DFT results

Task: estimate the AM05 result for W2CoIr3 intermetallic [R-3m] (remark: not the ground state).
Answer: calculated VBM–CBM gap 0.0 eV

Q: What does PBEsol+DMFT give for HfScTi2P2 (hafnium scandium titanium phosphide) [P4mm]?
A: The calculated VBM–CBM gap is 0.0 eV.

Q: What does HSE give for TiWS2Te2 [P-6m2] (+1% uniaxial strain along [11-20])?
A: The calculated VBM–CBM gap is 0.0 eV.

Task: estimate the HSE result for Rb2NaAuO (rubidium sodium gold oxide) [P4/mmm] (on the lattice of K2NaAuO).
Answer: calculated VBM–CBM gap 1.4 eV

Task: estimate the r²SCAN result for Na2SnTeO6 [R3].
Answer: calculated VBM–CBM gap 3.4 eV

When unstrained CdSnP2 (I-42d) is measured, the band gap is 1.17 eV.
Q: What does GGA-PBEsol give for cadmium tin diphosphide (CdSnP2) [I-42d] (on the lattice of ZnSnP2)?
A: The calculated VBM–CBM gap is 0.9 eV.

Task: estimate the DFT-LDA result for Ga2Al3As4P [R3m].
Answer: calculated VBM–CBM gap 1.0 eV

Task: estimate the HSE result for Nb2V3Fe intermetallic [R-3m] (+1.5% biaxial strain in the (0001) plane).
Answer: calculated VBM–CBM gap 0.0 eV

Q: What does DFT-LDA give for HgZn3Te4 [Amm2]?
A: The calculated VBM–CBM gap is 0.7 eV.

When unstrained PtMn (P4/mmm) is measured, the band gap is 0 eV (metallic, no gap).
Q: What does HSE give for PtMn [P4/mmm] (+2.25% biaxial strain in the (110) plane)?
A: The calculated VBM–CBM gap is 0.0 eV.

As measured, TaN (ε, hexagonal B35) has a band gap of 0 eV (a metal, no gap).
Q: What does HISS+SOC give for TaN [P63/mmc]?
A: The calculated VBM–CBM gap is 0.0 eV.

Q: What does vdW-DF3-opt2 give for NaGaGeSe4 [I-4]?
A: The calculated VBM–CBM gap is 1.8 eV.